Calculated properties

In7HfV7O28(CO4) (Cm) / DFT-PBEsol / V/N: 13.1 Å3/atom
InAl2BO6 (Pnma), (010) surface / DFT-r2SCAN / γ_surf: 1.34 J/m²
BaCu4Se3 (P4/mmm) / DFT-r2SCAN / net magnetic moment μ: 0.00 μB per atom
Ga7Al8SbAs16 (R3m) / r2SCANh / density ρ: 4.51 g/cm3 / formation energy with respect to competing phases: 65 meV/atom
Li3Mg2Zn7In3Se2S13 (P1), (-241) slab / DFT-r2SCAN / γ_surf: 0.59 J/m²
V2WCr (Fm-3m) / DFT-r2SCAN / density ρ: 10.25 g/cm3 / formation energy with respect to competing phases: 65 meV/atom / cohesive energy E_c: 5.18 eV/atom / N(E_F): 0.70 per eV per atom
Be2B2PN5 (C2) / DFT-r2SCAN / V/N: 7.0 Å3/atom
pyrochlore yttrium hafnate, (331) slab, another termination / DFT-r2SCAN / γ_surf: 1.30 J/m²
Ti13Re3Pt16N6 (Pm-3m), without spin polarization / DFT-r2SCAN / calculated energy band gap: 0.00 eV
Ta2Au6Al (C2/m) / DFT-r2SCAN / V/N: 17.0 Å3/atom
TlGeSbO6 (P312) / DFT-r2SCAN / formation energy per atom: -1.44 eV/atom
Zn2Te3O8 (C2/c), ion: Mn2+ / a hybrid's calculation of manganese's light (HSE06 ΔSCF on r2SCAN+U's structure, scaled to measurement) / emission energy E_em of Mn²⁺: 1.57 eV
Hf2GeTe2 (R-3m) / DFT-r2SCAN / incompressibility: 34 GPa
Mo4Cr4Tc4Si23 (C2) / a learned potential, on a structure that the potential relaxed and DFT didn't / V_MLIP (MLIP-relaxed geometry, not DFT-relaxed): 12.81 Å3/atom / E_f (MLIP energy and geometry, not DFT-relaxed): -0.382 eV/atom / machine-learned force field energy above the hull of competing phases (MLFF-optimised geometry, not optimised by DFT): 49 meV/atom
LiNiF6 (R-3), (11-23) slab / r2SCAN+U+rVV10 / γ_surf: 0.33 J/m²
Sn3Si2O(PO4)6 (R-3) / DFT-r2SCAN / modulus of rigidity (G): 47 GPa / Young's modulus (Y): 113 GPa
V11S21 (R-3) / DFT-r2SCAN / modulus of rigidity (G): 28 GPa / Young's modulus (Y): 67 GPa
LuSc2N (P6_3/mmc), (10-12) slab / DFT-r2SCAN / work function φ: 3.23 eV
B3AsO6 (P212121) / r2SCAN+rVV10 / Debye sound velocity: 2.62 km s⁻¹ / longitudinal sound velocity along the fastest direction: 4.90 km s⁻¹ / slowest speed of sound in any crystal direction: 1.85 km s⁻¹ / polycrystalline acoustic impedance: 10.0 MRayl / amorphous limit of the lattice thermal conductivity at 300 K from the Cahill model: 0.83 W m⁻¹ K⁻¹
PbIn4Te3 (I4/mcm) / r2SCAN+rVV10 / modulus of rigidity (G): 17 GPa / Young's modulus (Y): 43 GPa
LaW4B4 (P4_2/n) / DFT-r2SCAN / formation energy per atom: -0.23 eV/atom
BaAgAl4Si2 (R-3m) / DFT-PBEsol / incompressibility: 68 GPa
BaIr2O6 (R3), neutral O vacancy / DFT-r2SCAN / vacancy-induced change in total magnetic moment: 1.27 Bohr magnetons
Hf2PtN (Cmcm), (130) slab / DFT-r2SCAN / work function φ: 3.81 eV
Sr2LaV2O7 (C2/m) / DFT-r2SCAN / density ρ: 5.79 g/cm3 / formation energy with respect to competing phases: -10 meV/atom / cohesive energy E_c: 6.23 eV/atom
benitoite-type BaSi4O9 / DFT-r2SCAN / formation energy per atom: -3.10 eV/atom
CrZr2VN4 (Imma), (110) surface / DFT-r2SCAN / γ_surf: 1.36 J/m²
Sr7ZnIr16O48 (Cm) / DFT-r2SCAN / largest site-resolved magnetic moment: 0.73 Bohr magnetons / magnetic polarization J: 0.00 T / min(E_non-FM) − E_FM: -9 meV per magnetic atom
lithium bichromate (P2_1/c), (100) slab / r2SCAN+rVV10 (remark: about 0.4 eV less on a face of like energy) / E_vac − E_CBM (semilocal DFT): 6.00 eV / semilocal ionization energy: 8.72 eV
Ta2MoC3 (Immm) / DFT-r2SCAN / incompressibility: 339 GPa
SiTeS (I212121), (112) surface / r2SCAN+rVV10 / γ_surf: 0.61 J/m²
Al2CTe (I-42d) / r2SCAN+rVV10 / net magnetic moment μ: 0.00 μB per atom